Computed values

When MgZnSn [P63/mmc] is calculated with r2SCAN meta-GGA, the volume per atom is 20.4 Å³ per atom.
We ran DFT (PBEsol) on NbSi6C3Ge4 [R3m] and found that its volume per atom is 16.3 Å³ per atom.
We ran r2SCAN meta-GGA on Ca3As2 [P6_3/mmc] and found that its volume per atom is 33.0 Å³ per atom.
We ran MACE-MPA-0 (machine-learned potential) on Y6CSb2S3 [C2/m] and found that its volume per atom is 24.3 Å³ per atom.
We ran r2SCAN meta-GGA on Pb6SSeTe4 [Cm] (-2% biaxial strain in the (100) plane) and found that its volume per atom is 31.8 Å³ per atom.
When Ni2Si [Fm-3m] is calculated with PET-OMat-S (machine-learned potential), the volume per atom is 12.5 Å³ per atom. In the lab, Ni2Si (P63/mmc) shows a volume of 10.22 Å³/atom (diffraction).
When BiHg3I3 [Pm] is calculated with WC, the volume per atom is 38.8 Å³ per atom.
We ran SCAN on Cs2Ag2HfSe4 [C222] and found that its volume per atom is 31.6 Å³ per atom.
When Al7P2As2Sb3 [R3m] is calculated with r2SCAN meta-GGA, the volume per atom is 24.9 Å³ per atom.
When Sn3GeSi8 [Cm] (ε_[001] = -1.5%, uniaxial) is calculated with DFT (PBEsol), the volume per atom is 24.9 Å³ per atom.
When Ag6Au2Sb [Immm] is calculated with DFT (PBEsol), the volume per atom is 17.6 Å³ per atom.
We ran DFT (PBEsol) on A15 V3Au [Pm-3n] (+1.5% biaxial strain in the (111) plane) and found that its volume per atom is 14.0 Å³ per atom. Experimentally, unstrained V3Au (Pm-3m) has a volume of 15.57 Å³/atom (diffraction).